{"compound": "lanthanum aluminum oxide (LaAlO₃)", "space_group": "Imma", "experimental value": "LaAlO3 (Pm-3m): volume = 11.08 Å³/atom (diffraction)", "method": "r²SCAN+D3(BJ)", "V/N [Å3/atom]": 10.8}
{"compound": "HgZn4As3", "space_group": "P4/mmm", "system": "neutral Hg interstitial, 32-atom cell", "method": "DFT (PBEsol)", "DOS near EF (about ±0.4 eV) [states/eV per atom]": 0.270}